According to BLYP, cubic In1 Ni1 Sc1 Zn1 (space group F-43m, no. 216) has a mean atomic volume of 17 A^3/atom. At the r2SCAN+D3(BJ) level, tetragonal Li2 W3 (space group I4/mmm, no. 139) shows a mean atomic volume of 15 A^3/atom. According to AM05, orthorhombic Ag1 Au2 Ca6 Mg3 (space group Cmmm, no. 65) has a mean atomic volume of 27 A^3/atom. According to PET-OMAD-S (machine-learned potential), monoclinic Ag1 Br8 Cu1 Ga2 (space group C2, no. 5) (at 1.5 GPa) has a mean atomic volume of 27 A^3/atom. At the r2SCAN meta-GGA level, orthorhombic Ga2 Mg3 Rh1 (space group Immm, no. 71) (-1% [100] uniaxial strain) shows a mean atomic volume of 18 A^3/atom. According to PET-OMat-S (machine-learned potential), rhombohedral I6 Na2 Pb1 Sr1 (space group R3, no. 146) has a mean atomic volume of 43 A^3/atom. At the mBEEF level, tetragonal Ca2 P1 Sb1 Sn2 (space group P4mm, no. 99) shows a mean atomic volume of 29 A^3/atom. According to rVV10, rhombohedral Ga1 H6 Y1 (space group R-3m, no. 166) (+1% (0001) biaxial strain) has a mean atomic volume of 9 A^3/atom. At the MACE-MPA-0 (machine-learned potential) level, rhombohedral C1 Sn1 Zr2 (space group R-3m, no. 166) shows a mean atomic volume of 18 A^3/atom. At the DFT (PBEsol) level, BaPtZnIn (space group R3m) (+1.5% uniaxial strain along [0001]) shows a mean atomic volume of 26 A^3/atom. According to DFT (PBEsol), Pb3GeSi10 (space group R3m) has a mean atomic volume of 24 A^3/atom. According to r2SCAN meta-GGA, orthorhombic Mg1 O6 Pt3 (space group Cmmm, no. 65) has a mean atomic volume of 11 A^3/atom. At the r2SCAN meta-GGA level, orthorhombic F5 In1 Sn1 (space group Immm, no. 71) (-1.5% (001) biaxial strain) shows a mean atomic volume of 20 A^3/atom. According to SCAN, NaLiAg2HfS4 (space group P-42m) (-2% biaxial strain in the (001) plane) has a mean atomic volume of 24 A^3/atom. According to r2SCAN meta-GGA, rhombohedral Mg1 Se1 Te4 Zn4 (space group R3m, no. 160) (at 4 GPa) has a mean atomic volume of 26 A^3/atom. According to rMS-RPBEl, Mg3CdO4 (space group P3m1) has a mean atomic volume of 13 A^3/atom. According to r2SCAN+D3(BJ)-ATM, tetragonal Be1 O4 Zn3 (space group I-42m, no. 121) (at 2.5 GPa) has a mean atomic volume of 10 A^3/atom. According to EAM (force field), orthorhombic Ni1 Pd5 (space group Cmmm, no. 65) has a mean atomic volume of 14 A^3/atom. At the HSE03 level, trigonal Cr1 Ta5 (space group P-3m1, no. 164) shows a mean atomic volume of 17 A^3/atom. According to SevenNet-0 (machine-learned potential), awaruite (Ni3Fe) has a mean atomic volume of 11 A^3/atom. When it is measured, the volume is 11.14 Å³/atom (diffraction). At the HISS level, orthorhombic Cu2 Hg1 S2 Se2 Sn1 (space group Fmm2, no. 42) shows a mean atomic volume of 23 A^3/atom. According to r2SCAN+D3(BJ)-ATM, ilmenite-type LiNbO3 (space group R-3) (+1% biaxial strain in the (0001) plane) has a mean atomic volume of 11 A^3/atom. Experiment gives unstrained LiNbO3 (R-3) a volume of 11.26 Å³/atom (diffraction). At the HISS level, monoclinic Cu2 S1 Si1 Te3 Zn1 (space group Cm, no. 8) shows a mean atomic volume of 24 A^3/atom. At the MACE-MPA-0 (machine-learned potential) level, tetragonal Au1 Cu1 V2 (space group P4/mmm, no. 123) shows a mean atomic volume of 14 A^3/atom. According to SCAN, tetragonal Mg2 P2 Sr1 (space group I4/mmm, no. 139) has a mean atomic volume of 22 A^3/atom. According to r2SCAN meta-GGA, tetragonal Bi4 Ga1 In3 (space group I-42m, no. 121) has a mean atomic volume of 37 A^3/atom. At the HISS level, orthorhombic Ba2 O3 Pd1 (space group Immm, no. 71) shows a mean atomic volume of 17 A^3/atom. In experiments on it, the volume is 17.39 Å³/atom (diffraction). At the MS1 level, YSe2 (space group C2/m) shows a mean atomic volume of 27 A^3/atom. According to r2SCAN meta-GGA, tetragonal Cu4 Ti3 (space group I4/mmm, no. 139) (-1% (001) biaxial strain) has a mean atomic volume of 14 A^3/atom. In experiments on unstrained Cu4 Ti3 (I4/mmm), the volume is 13.86 Å³/atom (diffraction). According to WC, tetragonal Bi1 Y1 Zr1 (space group I4/mmm, no. 139) has a mean atomic volume of 26 A^3/atom. According to SCAN, tetragonal Ga1 Ni1 Zn1 (space group P4_2/mmc, no. 131) has a mean atomic volume of 14 A^3/atom. According to WC, monoclinic B1 Cl1 Mg2 N2 (space group C2/c, no. 15) has a mean atomic volume of 15 A^3/atom. When B1 Cl1 Mg2 N2 (Pbca) is measured, the volume is 14.26 Å³/atom (diffraction).